Calculated properties

crystal; space group; case; theory; mean atomic volume [A^3/atom]; observed
La2AgCd3; P-6m2; at 1.5 GPa; DFT (PBEsol); 24; -
tetragonal NbCuAg2Te4; P-42m; -; PET-OMAD-S (machine-learned potential); 29; -
tetragonal FeLa3Sb; P4mm; -; HSE06 hybrid DFT; 29; -
layered hexagonal MoMgN2; -; +4.5% (10-10) biaxial strain; HSE06 hybrid DFT; 10; unstrained MoMgN2 (P63/mmc): volume = 9.68 Å³/atom (298 K, diffraction)
triclinic SnAu4Pd; P-1; -; HSEsol; 17; -
infinite-layer CuCaO2; -; uniaxial [100] strain of -2%; rev-vdW-DF2; 12; -
rhombohedral ZnHg2MgTe4; R3m; -; DFT-LDA; 32; -
rhombohedral ZnTa2C; R3m; -; HSE06 hybrid DFT; 14; -